DFT results

r²SCAN+rVV10 run on BiInS2 [R-3m], (10-14) surface (remark: perhaps lowered by a distortion) finished: surface energy = 0.3 J/m²
r2SCAN meta-GGA run on Al₂CuRh₃ [P-3m1], (10-10)-oriented surface finished: surface energy = 2.4 J/m²
r2SCAN meta-GGA run on Cu₃BaAs₂ [C2/m], (111)-oriented surface finished: surface energy = 0.6 J/m²
r²SCAN+rVV10 run on In₃Ba₇O₂ [I4/mmm] finished: formation energy = -1.2 eV per atom
r²SCAN+rVV10 run on NaGe₂N₃ [Cmc2₁] finished: shear modulus = 85 GPa, Young's modulus = 215 GPa
PBE0 run on SrSiO3 [P-1] (remark: without LO-TO splitting) finished: highest zone-center phonon = 1040 cm⁻¹
Boltzmann equation in PET-MAD, on a structure that the potential relaxed and DFT didn't run on calcite-type ScBO₃, temperature: 300 finished: share of the lattice thermal conductivity that is tunnelling between modes at 300 K by the Boltzmann equation in a learned potential = 2.63 %, share of the heat-carrying phonons' scattering that is by four-phonon collisions at 300 K by the Boltzmann equation in a learned potential = 5.6 %, free path beyond which half of the heat is carried at 300 K by the Boltzmann equation in a learned potential = 29.1 nm, lattice thermal conductivity along a at 300 K by the Boltzmann equation in a learned potential = 16.18 W/(m K), lattice thermal conductivity along b at 300 K by the Boltzmann equation in a learned potential = 16.18 W/(m K), lattice thermal conductivity along c at 300 K by the Boltzmann equation in a learned potential = 17.09 W/(m K); vs expt.: thermal conductivity 23 W/(m K) (along c, 300 K, absolute steady-state longitudinal heat flow)
r2SCAN meta-GGA run on Cu₂CaSi₂ [I4/mmm] finished: formation energy = -0.4 eV per atom